Simulation summary

CaGd2Te4 [C2/m] was studied in r2SCAN+rVV10, where its maximum local moment m_max equals 7.03 μ_B, its volume magnetization μ0M equals 0.00 T and its min(E_non-FM) − EFM equals -1 meV per magnetic atom. Within r2SCAN, Co3Sn2S2 [R-3m] (remark: the magnetic order is undecided) is found to have a maximum local moment m_max of 0.44 μ_B, a volume magnetization μ0M of 0.11 T, an absolute value of the spin polarization at EF of 100 % and a min(E_non-FM) − EFM of 4 meV per magnetic atom. In experiments on it, the ordered moment is 0.3 μB (rhombohedral shandite, for Co, earlier transport measurements as cited) and the saturation moment per atom is 0.1243 μB (powder, magnetisation).